Computed values

- Na$_{2}$H$_{2}$I$_{3}$Br (Fmm2, no. 42): DFT (PBEsol) calculated E$_{g}$ 3.0 eV
- AlB2-type CrB$_{2}$, (11-20) biaxial strain, ε = +0.75%: DFT (r2SCAN) total magnetic moment per atom 0.7 μB per atom
- Cs$_{2}$KRbAu$_{4}$Se$_{4}$ (Imm2, no. 44): DFT (r2SCAN) mean atomic volume 35 Å^3/atom
- Ta$_{4}$NbVC$_{3}$ (P3m1, no. 156): DFT (PBEsol) bulk modulus B 256 GPa
- ordered ZnS$_{0.5}$Se$_{0.5}$ (I-42d, no. 122), (110) biaxial strain, ε = -0.5%: r2SCAN-L mean atomic volume 21 Å^3/atom
- TaNbPt2 (C2/m), +1.6% biaxial strain in the (001) plane: PET-MAD-S 1.6 (machine-learned potential) (remark: without LO-TO splitting) highest phonon wavenumber at q = 0 (without LO–TO splitting) 236 cm⁻¹
- Ba$_{2}$O$_{8}$IBr$_{3}$ (C2, no. 5): DFT (r2SCAN) mean atomic volume 20 Å^3/atom
- Ti (Fddd, no. 70): SevenNet-0 (machine-learned potential) (remark: doubtful: it relaxed to a cell whose proportions differ from the given one's by over 8%) mean atomic volume 17 Å^3/atom; vs observed: Ti (P63/mmc): volume = 17.66 Å³/atom (diffraction)
- TaW3Nb2 (Cmm2): DFT (r2SCAN) mean atomic volume 17 Å^3/atom
- Cs2PbCl3I (I4mm): r2SCAN+rVV10 (remark: doubtful: it includes the strain energy of another functional's geometry) enthalpy of formation -1.9 eV per atom
- Sc$_{6}$Bi$_{2}$SbS$_{3}$ (C2/m, no. 12), uniaxially strained by -0.8% along [010]: hybrid DFT (HSE06) mean density of states in a window of roughly ±0.4 eV centred on E$_{F}$ 0.378 states/eV per atom, E(ε) − E(0) 0.470 meV per atom, uniaxial tensile stress (negative in compression) -0.889 GPa
- TiPdGe (P63/mmc): DFT (r2SCAN) ħω_p (directional average) 4.871 eV, free-carrier plasma energy in the ab plane 3.245 eV, Drude ħω_p (c-axis component) 7.079 eV, orientationally averaged ρλ figure of merit 9.069 10⁻¹⁶ Ω m², resistivity–mean free path product in the basal plane 21.92 10⁻¹⁶ Ω m², ρλ product along [001] 4.175 10⁻¹⁶ Ω m²